Simulation summary

According to DFT (PBEsol), Mg8Pt4Pd2LiZn (P2/m) has a volume of 15.7 Å³/atom.

At the DFT (r2SCAN) level, Ti8C2N3 (C2/m) (+0.75% biaxial strain in the (001) plane) shows a volume of 12.0 Å³/atom.

At the MACE-MPA-0 (machine-learned potential) level, BaCr2O5 (Pmmn) (+4.5% uniaxial strain along [001]) (remark: doubtful: this method may have relaxed the cell to another structure than the given one) shows a volume of 15.3 Å³/atom.

At the MS0 level, HgTl4P4Te (R3m) shows a volume of 28.9 Å³/atom.

At the OFR2 level, bcc silicon shows a volume of 14.4 Å³/atom. Experimentally, Si (Fd-3m) has a volume of 20.02 Å³/atom (diffraction).

According to DFT (PBEsol), KTi2F7 (Cmmm) has a volume of 13.0 Å³/atom.

According to DFT (r2SCAN), MnCo2Pb (Fm-3m) (+1.5% uniaxial strain along [001]) has a volume of 14.1 Å³/atom.

At the GFN1-xTB (tight binding) level, Ga2AlAs3 (I-4m2) (-1.2% biaxial strain in the (001) plane) shows a volume of 23.0 Å³/atom.

At the DFT (r2SCAN) level, Mn2Hg2SeTe3 (P3m1) shows a volume of 32.4 Å³/atom.

According to DFT-LDA, Ge3SeTe2 (P3m1) has a volume of 23.9 Å³/atom.

According to DFT (r2SCAN), ordered AgAl0.5Ga0.5S0.5Te1.5 (P1) has a volume of 28.1 Å³/atom.

According to DFT (PBEsol), ordered Mg0.2Zn0.8S0.2Se0.8 (R3m) has a volume of 22.3 Å³/atom.

At the SevenNet-0+D3(BJ) (machine-learned potential) level, carbon diselenide (R-3m) shows a volume of 31.0 Å³/atom.

According to r²SCAN+rVV10, Pd3Ni3GeSi5 (P4mm) (-3.6% uniaxial strain along [110]) has a volume of 12.7 Å³/atom.

According to PET-OMat-S (machine-learned potential), Ti3TaCo4Al4 (Pmm2) (+0.5% biaxial strain in the (001) plane) has a volume of 14.0 Å³/atom.

According to DFT-LDA, IrCu4Al7 (Cmm2) (at 16 GPa) has a volume of 12.4 Å³/atom.

According to PET-MAD-S 1.6 (machine-learned potential), NaGeP (P63mc) has a volume of 21.3 Å³/atom.

At the PET-MAD-S 1.6 (machine-learned potential) level, Ti4ZnRh (P4/nmm) (at 4 GPa) shows a volume of 15.2 Å³/atom.

According to DFT (PBEsol), ordered Zn0.875Hg0.125Se0.875Te0.125 (P3m1) (+1% uniaxial strain along [0001]) has a volume of 24.0 Å³/atom.

At the BEEF-vdW level, cesium cyanide (R3m) shows a volume of 28.1 Å³/atom.

At the DFT (r2SCAN) level, MnP-type ruthenium monophosphide (at 4 GPa) shows a volume of 13.2 Å³/atom.

At the DFT (r2SCAN) level, Cs2CrClBr5 (I4mm) (+2.4% biaxial strain in the (001) plane) shows a volume of 33.8 Å³/atom.

At the HSE12s level, Sr3Al (P4/mmm) shows a volume of 43.4 Å³/atom.

According to DFT (PBEsol), Mg3Al2P4 (C2/c) (at 1.5 GPa) has a volume of 19.1 Å³/atom.

At the MACE-MPA-0 (machine-learned potential) level, Nb2CoTa5 (Imm2) shows a volume of 17.3 Å³/atom.

According to MS1, Pb3SnSe2Te2 (P4/mmm) (-0.75% uniaxial strain along [110]) has a volume of 31.0 Å³/atom.

According to HISS, MgPdGa (P21/c) has a volume of 17.3 Å³/atom.

At the DFT (PBEsol) level, BaAl2Fe2O7 (P63/m) (at 4.5 GPa) shows a volume of 12.2 Å³/atom.

At the PET-MAD-S 1.6+D3(BJ) (machine-learned potential) level, cinnabar-type mercury selenide (at 0.5 GPa) shows a volume of 26.2 Å³/atom. Measurements on HgSe (F-43m) at ambient pressure find a volume of 28.15 Å³/atom (diffraction).

According to DFT-LDA, TiAg2Al (Fm-3m) has a volume of 15.6 Å³/atom.

According to DFT (r2SCAN), Mg8Cu5AuGe2 (C2/m) (at 2 GPa) has a volume of 15.8 Å³/atom.

According to SOGGA11, PbGe2SSe2 (Imm2) (remark: doubtful: it relaxed to a cell whose proportions differ from the given one's by over 8%) has a volume of 22.4 Å³/atom.